Calculated properties

[hybrid DFT (HSE06)] LaAsS2 in Cm: calculated band gap = 1.32 eV
[DFT-PBEsol] BaMgAsH in P3m1: calculated band gap = 1.39 eV
[HSE06+D3(BJ)] Sb2Te3 in Pnma: calculated band gap = 0.80 eV [measured: Sb2Te3 (phase not stated): band gap 0.3 eV (thermal gap, slowly crystallized samples; zero gap also reported)]
[DFT (r2SCAN)] NbPtMo2Se8 in Pmm2: calculated band gap = 0.00 eV
[HISS] ZnSc2SnN4 in I-4: calculated band gap = 4.04 eV
[hybrid DFT (HSE06)] Cd4Zn2STe5 in P3m1: calculated band gap = 1.03 eV
[HSEsol+SOC] ZrVB4 in P6/mmm: calculated band gap = 0.00 eV
[DFT (LDA)] Ga4NAs3 in Amm2: calculated band gap = 0.00 eV
[hybrid DFT (HSE06)] SnSi5 in P3m1, under biaxial strain of +1.5% in the (0001) plane: calculated band gap = 0.74 eV
[hybrid DFT (HSE06)] SrPbO2 in Pmmn: calculated band gap = 2.06 eV
[HISS+SOC] Ta3NbW2Mo2 in Pmm2: calculated band gap = 0.00 eV
[WC] ZnGa2Se4 in P-42m: calculated band gap = 1.20 eV [measured: ZnGa2Se4 (phase not stated): band gap 2.2 eV (298 K, approximate; structure uncertain)]
[TM] wurtzite SiC: calculated band gap = 2.14 eV [measured: band gap 3.33 eV (2H, indirect, exciton gap)]
[BLYP] InGaSbAs in P4/nmm: calculated band gap = 0.00 eV
[CAM-B3LYP] 2H-WTe2, under biaxial strain of +2.4% in the (0001) plane: calculated band gap = 3.18 eV [measured: WTe2 (1T' monolayer, Pmn21): band gap 0.06 eV (monolayer, film, ARPES)]
[HSE12s] Sr2Al3Zn in R-3m: calculated band gap = 0.00 eV